Calculated properties

According to PBE, tetragonal Hf2TiP2O (space group I4/mmm) has a calculated energy gap of 0.00 eV.
At the HSE06 level, rhombohedral BiScO3 (bismuth scandium oxide) (space group R3c) shows a calculated energy gap of 4.22 eV.
At the revTPSS level, TaNb2V2N5 (space group R3m) (at 4 GPa) shows a calculated energy gap of 0.00 eV.
According to PBE0, Cs2PtBr6 (space group Fm-3m) (on the lattice of Cs2PtCl6) has a calculated energy gap of 2.78 eV. When unstrained Cs2PtBr6 (Fm-3m) is measured, the optical gap is 1.88 eV (powder).
At the HSE06 level, orthorhombic ordered Hg0.5Cd0.5Se0.5Te0.5 (space group Pmm2) (on the lattice of HgZnSeTe) shows a calculated energy gap of 0.70 eV.
According to WC+SOC, diamond cubic elemental tin has a calculated energy gap of 0.00 eV. Experimentally, Sn (Fd-3m) has a band gap of 0.0 eV (α (gray tin), zero-gap).
According to HSE03, rhombohedral Bi2Te3 (dibismuth tritelluride) (space group R-3m) (+1% biaxial strain in the (0001) plane) has a calculated energy gap of 0.40 eV. As measured, unstrained Bi2Te3 (R-3m) has a band gap of 0.15 eV (300 K).
At the PBE level, Y3Sc2AlN6 (space group P3m1) (-1% biaxial strain in the (0001) plane) shows a calculated energy gap of 0.17 eV.
At the PBEsol0 level, cubic CsSnBr3 (space group Pm-3m) shows a calculated energy gap of 1.95 eV.
According to HSE06@PBE, monoclinic InGaAl4N6 (space group Cm) (+1.6% biaxial strain in the (100) plane) has a calculated energy gap of 3.65 eV.
At the GFN1-xTB (tight binding) level, orthorhombic B6N5As (space group Amm2) shows a calculated energy gap of 0.00 eV.
According to WC, Cu2PdH2 (space group I4/mmm) (on the lattice of Li2PdH2) has a calculated energy gap of 0.00 eV.
According to HSE06, Na5Cl4Br (space group R-3m) (+2.4% biaxial strain in the (0001) plane) has a calculated energy gap of 5.61 eV.
According to PBE, orthorhombic HfRu2IrO8 (space group Pmmm) (+1.5% biaxial strain in the (100) plane) has a calculated energy gap of 0.00 eV.
According to PBEsol, tetragonal Pd3PtNiSi5 (space group P4mm) has a calculated energy gap of 0.00 eV.
At the WC level, cubic BaTiO3 (space group Pm-3m) shows a calculated energy gap of 1.74 eV. When it is measured, the band gap is 3.41 eV (thermal gap from high-temperature equilibrium conductivity (above 600 C), conductivity minimum vs PO2).